DFT results

formula, symmetry, case, experiment, functional, remark, volume [A^3/atom]
MnP-type platinum monogermanide, Pnma, -, volume = 16.14 Å³/atom (diffraction), MACE-MPA-0 (machine-learned potential), -, 16.8
Mo2O3S3, Cmm2, -, -, PET-OMat-S+D3(BJ) (machine-learned potential), doubtful: it relaxed to a cell whose proportions differ from the given one's by over 8%, 22.9
WC-type molybdenum mononitride, P-6m2, +3% biaxial strain in the (0001) plane, unstrained MoN (P63mc): volume = 10.01 Å³/atom (diffraction), PET-OMat-S (machine-learned potential), -, 10.5
W6ZnSiSe6, P-6, +1.5% uniaxial strain along [0001], -, GFN1-xTB (tight binding), -, 20.0